Calculated properties

Q: What does PET-OMat-S (machine-learned potential) give for Al$_5$Mn (space group P$\bar{6}$2m, hexagonal)?
A: The formation enthalpy is -0.14 eV per atom.

Q: What does PBEsol+DMFT give for the (110) surface of MnFe3 (space group P4/mmm) (5.9 Å film)?
A: The theoretical bandgap is 0.00 eV.

Task: estimate the DFT-HSE06 result for a (110)-oriented ordered Mg$_{0.5}$Cd$_{0.5}$S$_{0.5}$Se$_{0.5}$ surface (space group P4/mmm, tetragonal) (10.9 Å film).
Answer: theoretical direct gap E$_g$,dir 1.795 eV

Task: estimate the DFT-PBEsol result for Ti3Ga (space group Pm-3m).
Answer: average volume per atom 15.7 Å3/atom
In the lab, Ti3Ga (P63/mmc) shows a volume of 16.54 Å³/atom (diffraction).

Task: estimate the DFT-HSE06 result for a neutral vacancy on the Ba sublattice (site 2 of 2) in Ba$_3$O$_9$Ti$_2$Zr (space group Amm2, orthorhombic) (30-atom cell).
Answer: theoretical max. energy gap near E$_F$ 2.890 eV, theoretical HOMO-LUMO energy gap ΔE$_{HL}$ 0.000 eV, M$_{tot}$ per cell 2 Bohr magnetons and highest spin moment of any atom 0.593 Bohr magnetons

Q: What does DFT-HSE06 give for a slab model of the (001) surface of CaSnZn (about 8 Å thick (on the ordered crystal's own axes), with La for the outermost Ca)?
A: The theoretical bandgap is 0.00 eV.

Q: What does WC give for Ge incorporated on the Ga sublattice in GaPt$_2$Ti (space group Pmmn, orthorhombic) (1 in 8) (remark: doubtful: it includes the strain energy of another functional's geometry)?
A: The ΔE$_{sub}$ is 0.55 eV.

Q: What does DFT-PBEsol give for Ca substituting for Sr in SrSnO3 (space group Imma) (1 in 6)?
A: The ΔE$_{sub}$ is 0.06 eV.

Q: What does DFT-r2SCAN give for a (11$\bar{2}$0)-oriented Ca$_2$Si$_2$SrZn$_2$ surface (space group R$\bar{3}$m, rhombohedral) (10.4 Å film)?
A: The average DOS within approximately ±0.2 eV of the Fermi level is 0.538 states/eV per atom.

Task: estimate the SevenNet-0 (machine-learned potential) result for a neutral vacancy on the O sublattice (next to 2 Mg and 2 Zn) in MgO$_3$Zn$_2$ (space group I$\bar{4}$m2, tetragonal) (30-atom cell, from the pure elements).
Answer: E$_f$ 5.44 eV

Q: What does DFT-HSE06 give for Ag$_2$HgSe$_4$Si (space group I$\bar{4}$2m, tetragonal)?
A: The theoretical bandgap is 0.89 eV.

Q: What does SevenNet-0 (machine-learned potential) give for AsO$_4$Pd (space group I4$_1$md, tetragonal)?
A: The formation enthalpy is -0.77 eV per atom.

Task: estimate the PET-OMat-S (machine-learned potential) result for Mg4Zn3CdS8 (space group P1).
Answer: average volume per atom 22.4 Å3/atom

Task: estimate the DFT-r2SCAN result for ordered W$_{1.5}$Mo$_{1.5}$CrN$_4$ (space group P3m1, trigonal).
Answer: formation enthalpy -0.41 eV per atom

Task: estimate the DFT-PBEsol result for a (101)-oriented Cu$_2$F$_8$Zr surface (space group I422, tetragonal) (4.7 Å film).
Answer: VBM depth below vacuum 7.13 eV

Q: What does DFT-PBEsol give for the (010) surface of Rh2CoCu2Al5 (space group Amm2) (6.3 Å film)?
A: The average nearest-neighbor distance is 2.490 Å, the slab thickness between the outermost nuclei is 4.613 Å and the minimum distance between any two atoms is 2.392 Å.

Q: What does PBEsol+D3(BJ) give for Mg2InCuAl3Ge2 (space group Amm2)?
A: The incompressibility is 80 GPa.

Q: What does B3PW91 give for ordered Cd$_{0.75}$Zn$_{0.25}$S$_{0.25}$Te$_{0.25}$Se$_{0.5}$ (space group Amm2, orthorhombic)?
A: The average volume per atom is 28.2 Å3/atom.

Task: estimate the MGGAC result for a (110)-oriented AuLa$_2$Rh$_2$ surface (space group Cmmm, orthorhombic) (11.4 Å film).
Answer: average DOS within approximately ±0.2 eV of the Fermi level 0.540 states/eV per atom

Task: estimate the HSE12 result for the (11-20) surface of Y2AuCuSi2 (space group P-6m2) (6.3 Å film).
Answer: theoretical bandgap 0.00 eV

Task: estimate the TM result for a neutral Zr-on-Bi antisite defect in BiO$_2$Zr$_2$ (space group I4/mmm, tetragonal) (25-atom cell, from the pure elements) (remark: doubtful: it includes the strain energy of another functional's geometry).
Answer: E$_f$ 3.20 eV

Task: estimate the DFT-r2SCAN result for the (100) surface of NbW4Mo2 (space group Fmm2) (7.9 Å film).
Answer: surface energy γ 3.80 J/m²

Q: What does DFT-PBEsol give for FePd6Al (space group P4/mmm)?
A: The average DOS within approximately ±0.4 eV of the Fermi level is 0.808 states/eV per atom, the spin polarization near E$_F$ is -12.21 % and the highest spin moment of any atom is 3.269 Bohr magnetons.

Task: estimate the DFT-r2SCAN result for Al incorporated on the Hg sublattice (next to 2 Se and 2 Te) in ordered Cd$_{0.5}$Hg$_{0.5}$Se$_{0.5}$Te$_{0.5}$ (space group P2, monoclinic) (1 in 6).
Answer: unit-cell parameter a 7.270 Å, cell length b 4.456 Å, length of lattice vector c 10.42 Å, average distance from the dopant site to its 4 nearest neighbors 2.525 Å and relative change in volume per atom -1.738 %

Task: estimate the PET-OMat-S+D3(BJ) (machine-learned potential) result for GeIn$_2$Te (space group I$\bar{4}$2d, tetragonal).
Answer: average volume per atom 32.9 Å3/atom

Q: What does MACE-MPA-0 (machine-learned potential) give for Co$_6$Fe$_3$Ni$_2$Pd$_4$ (space group Cm, monoclinic)?
A: The shear modulus (VRH average) is 72.26 GPa, the E$_{VRH}$ is 190.1 GPa, the Γ-point frequency of the computational cell's topmost phonon branch is 230.3 cm⁻¹, the Poisson's ratio (Voigt–Reuss–Hill average) is 0.316, the longitudinal wave velocity of the polycrystalline aggregate is 5.353 km/s and the polycrystalline transverse sound velocity is 2.779 km/s.

Task: estimate the DFT-PBEsol result for Fe$_2$Ni$_4$Pt$_3$ (space group C2/m, monoclinic).
Answer: formation enthalpy -0.13 eV per atom

Task: estimate the WC result for BaZnGa (space group P-6m2).
Answer: average DOS within approximately ±0.4 eV of the Fermi level 0.781 states/eV per atom

Task: estimate the DFT (LDA) result for a neutral vacancy on the Ti sublattice in copper titanate (space group P$\bar{1}$, triclinic) (30-atom cell) (remark: doubtful).
Answer: M$_{tot}$ per cell 0.183 Bohr magnetons and highest spin moment of any atom 0.085 Bohr magnetons

Task: estimate the DFT-r2SCAN result for a (110)-oriented La$_4$SSbSe$_2$ surface (space group Imma, orthorhombic) (12.2 Å film).
Answer: average nearest-neighbor distance 2.986 Å, slab thickness between the outermost nuclei 9.892 Å and minimum distance between any two atoms 2.840 Å

Q: What does BLYP give for Fe4Rh4Ni5 (space group P-1)?
A: The average DOS within approximately ±0.4 eV of the Fermi level is 1.115 states/eV per atom, the spin polarization near E$_F$ is -17.48 % and the highest spin moment of any atom is 2.808 Bohr magnetons.

Task: estimate the DFT (LDA) result for a (11$\bar{2}$0)-oriented ordered Mg$_{0.25}$Cd$_{0.75}$S$_{0.25}$Te$_{0.75}$ surface (space group R3m, rhombohedral) (11.2 Å film).
Answer: CBM depth below vacuum 4.12 eV